Calculations on Cs2PtBr6 [Fm-3m] (no spin) with PBE yield a formation energy of -1.07 eV per atom. Calculations on V3Co [Pm-3n] with PBE yield a formation energy of -0.21 eV per atom. With PBE, we obtain for K2LiYH5 [P4/nmm] a formation energy of -0.40 eV per atom. Calculations on Be5BCN3 [#187] with HSE06 yield a formation energy of -0.84 eV per atom. Calculations on NaBe2(BO3)F2 [C2] with r2SCAN yield a density of 2.51 g/cm³ and a cohesive energy of 5.77 eV/atom. With r2SCAN+D4, we obtain for BiBr3 [#14] a volume of 32.7 Å³ per atom. As measured, BiBr3 (P21/c) has a volume of 33.01 Å³/atom (diffraction). With r2SCAN+rVV10 with independent particles and HSE06's gap, at long wavelengths, we obtain for NbCl5 [#2] (gap: HSE06, wavelength: 589, thickness: 500) a long-wave refractive index by independent particles of 2.12 and a long-wave birefringence by independent particles of 0.190. With PBE, we obtain for ScMn6Ga2Ge4 [P6/mmm] a largest atomic moment of 1.88 μB, a magnetisation of 0.67 T, a size of the spin polarisation at Fermi level of 30 % and a lead of parallel spins over the best other order of 16.3 meV per magnetic atom. With PBEsol, we obtain for RbCu2Br3 [#63] (compare: mixture) a band gap in PBEsol of 1.69 eV. With r2SCAN, we obtain for MnTeO3 [#62] a largest atomic moment of 4.19 μB, a magnetisation of 0.00 T and a lead of parallel spins over the best other order of -33 meV per magnetic atom. With PBE, we obtain for L21 LaCu2In a volume of 20.6 Å³ per atom. Experimentally, it has a volume of 20.04 Å³/atom (diffraction). With an optimally tuned hybrid (PBE-based), we obtain for AlWO4 [#12] a tuned share of exact exchange at short range of 25.1 % and a spread of the Wannier function that it's tuned on of 4.41 Å². With r2SCAN+U, we obtain for FeOs2O6 [C2/m] a shear modulus of 122 GPa and a Young's modulus of 310 GPa. With r2SCAN, we obtain for Na2NiP2 [#63] a volume of 19.2 Å³ per atom. With PBE, we obtain for ThMnCuSi2 [P42/mmc] a net magnetic moment of 0.00 μB per atom. Calculations on K2MgZrS4 [#10] with PBE yield a formation energy of -1.47 eV per atom.